DFT results

r²SCAN+rVV10 run on ZnSO4·4H2O [#14] finished: volume = 8.4 Å³ per atom [lab value: volume 8.74 Å³/atom (150 K, diffraction)]
r²SCAN+rVV10 run on CaAl2Cl8 [#142] finished: calculated band gap = 6.16 eV
r²SCAN run on La2MgGaN [#123] finished: absorption of a small sphere in water (400 to 700 nm) = 20 μm²/μm³, absorption of a small sphere in water (700 to 1350 nm) = 5.7 μm²/μm³
r²SCAN+rVV10 run on Nb2PtS6 [#12] finished: energy of formation = -0.98 eV per atom